Simulation summary

Task: estimate the PET-OMat-S+D3(BJ) (machine-learned potential) result for trigonal In3Se2S in P3m1, No. 156.
Answer: ΔEf -0.52 eV atom⁻¹

Task: estimate the r2SCAN+D4 result for C4H5N3O5 in P-1 (remark: doubtful).
Answer: hole effective mass (harmonic mean over directions) 3.509 m0

Q: What does DFT-HSE06 give for monoclinic HgZnSeTe in C2, No. 5 (P1 ordering, 50% unlike pairs)?
A: The V/N is 29.0 Å^3/atom.

Q: What does LMBJ give for B3 ZnO?
A: The theoretical smallest valence-to-conduction band gap at the same k-point is 2.653 eV.
In the lab, it shows a band gap of 3.27 eV (zinc blende).

Q: What does DFT (LDA) give for rhombohedral AuAg6 in R-3m, No. 166?
A: The DOS near EF (about ±0.2 eV) is 0.278 states/eV per atom.

Q: What does DFT-r2SCAN give for NbMoCr2N2 in P4mm (-1.5% biaxial strain in the (001) plane)?
A: The strain perpendicular to the (001) plane is 0.845 %.

Task: estimate the DFT-HSE06 result for trigonal Sr2SnTe3 in P-3m1, No. 164.
Answer: theoretical smallest valence-to-conduction band gap at the same k-point 1.865 eV, hole effective mass (harmonic mean over directions) 0.551 m0, Hill-averaged shear modulus GH 22.46 GPa, Hill-averaged Young's modulus 56.03 GPa, stiffness matrix element C11 64.43 GPa and stiffness matrix element C12 17.95 GPa

Task: estimate the DFT-PBEsol result for tetragonal ordered MnIn0.5Al0.5 in P4/mmm, No. 123.
Answer: V/N 14.4 Å^3/atom

Task: estimate the DFT-PBEsol result for orthorhombic BaAg2MnSe4 in I222, No. 23 (cell parameters taken from BaAg2MnS4).
Answer: DOS near EF (about ±0.2 eV) 0.305 states/eV per atom, spin polarization near the Fermi level 67.68 % and max. atomic spin moment ms 2.996 μ_B

Q: What does HSE06+D3(BJ) give for C20H10N2 in P-1 (at 3 GPa)?
A: The theoretical bandgap is 1.27 eV.

Q: What does DFT-PBEsol give for RbNa2AgO2 in I4/mmm?
A: The stiffness matrix element C33 is 65.57 GPa, the stiffness matrix element C44 is 3.22 GPa and the Poisson's ratio νH in the Hill approximation is 0.372.

Task: estimate the SevenNet-0 (machine-learned potential) result for tetragonal Tl2NbO3F in I4mm, No. 107 (remark: without LO-TO splitting).
Answer: top zone-centre optical mode 712 1/cm

Task: estimate the EAM (force field) result for monoclinic Pt10NiPd in P2/m, No. 10.
Answer: V/N 15.1 Å^3/atom

Q: What does G0W0+BSE give for LiSnCl3 in P1?
A: The refractive index at 589 nm including excitonic effects is 1.976.

Q: What does PET-OMat-S (machine-learned potential) give for tetragonal MgCoPt2B in P4/mmm, No. 123 (cell parameters taken from MgCoNi2B)?
A: The bulk modulus is 380 GPa.

Q: What does DFT-PBEsol give for monoclinic Pb3Te2Br2 in C2/m, No. 12 (remark: doubtful)?
A: The hole effective mass (harmonic mean over directions) is 0.456 m0.

Task: estimate the WC result for cubic TiNb15 in Pm-3m, No. 221.
Answer: theoretical bandgap 0.00 eV

Task: estimate the DFT-r2SCAN result for monoclinic Sr2GaP2O8F2 in P21/c, No. 14 ((001) biaxial strain, ε = -0.75%).
Answer: lowest zone-center optical phonon frequency (negative if imaginary) 60.42 1/cm

Task: estimate the r2SCAN+D3(BJ) result for monoclinic HfTaSnSe6 in Cm, No. 8 (at 1.5 GPa).
Answer: largest Ta–ligand distance in the first coordination shell 2.604 angstrom and (V − V0)/V0 -4.221 %

Q: What does MACE-MPA-0 (machine-learned potential) give for tetragonal CoRhAu in P4/nmm, No. 129 (remark: without LO-TO splitting)?
A: The top zone-centre optical mode is 204 1/cm.

Task: estimate the PET-MAD-S 1.6 (machine-learned potential) result for B7N4P3 in I-4m2 (+2% uniaxial strain along [100]).
Answer: strain energy 4.567 meV atom⁻¹ and σ (uniaxial, tension positive) 8.842 GPa

Q: What does DFT-PBEsol give for orthorhombic Ti4WCo in Cmmm, No. 65?
A: The V/N is 14.9 Å^3/atom.

Q: What does r2SCAN+SOC give for tetragonal IrCu5 in P4/mmm, No. 123?
A: The V/N is 12.0 Å^3/atom.

Task: estimate the PET-OMat-S (machine-learned potential) result for triclinic Cs2AlGaC4O12 in P-1, No. 2 (-1% strain applied along the [100] axis).
Answer: V/N 13.8 Å^3/atom

Q: What does r2SCAN+D3(BJ) give for trigonal HfVBr6 in P-31m, No. 162 (uud state)?
A: The max. atomic spin moment ms is 2.445 μ_B and the relative energy (FM start = 0) is -20.72 meV per V atom.

Q: What does DFT-r2SCAN give for tetragonal Zr5TaGe4 in P4/m, No. 83 (remark: doubtful: the k-mesh, or the interpolation on it, may be too coarse)?
A: The DOS near EF (about ±0.2 eV) is 0.637 states/eV per atom.

Task: estimate the DFT-r2SCAN result for tetragonal La2Pd4Ga3Si in P-4m2, No. 115 (remark: doubtful).
Answer: DOS near EF (about ±0.2 eV) 0.520 states/eV per atom

Task: estimate the MS1 result for HfZr2C2 in P3m1.
Answer: DOS near EF (about ±0.2 eV) 0.234 states/eV per atom

Task: estimate the r2SCAN+D3(BJ) result for orthorhombic CI3F in Pnma, No. 62.
Answer: V/N 32.0 Å^3/atom

Task: estimate the DFT-HSE06 result for trigonal Sn3Ge2Si7 in P3m1, No. 156.
Answer: theoretical bandgap 0.73 eV

Task: estimate the SCAN result for L10 FePt in P4/mmm.
Answer: ΔEf -0.47 eV atom⁻¹
Experimentally, FePt (P4/mmm) has a formation enthalpy of -45.9 kJ/mol (give or take 0.02).

Task: estimate the DFT-PBEsol result for rhombohedral MgTi3Ru4 in R-3m, No. 166.
Answer: V/N 14.2 Å^3/atom